SevenNet-l3i5 (machine-learned potential) gives AgGaO2 (space group P3m1) a cell volume per atom of 14 Å³/atom. As measured, AgGaO2 (Pna21) has a volume of 13.59 Å³/atom (293 K, diffraction).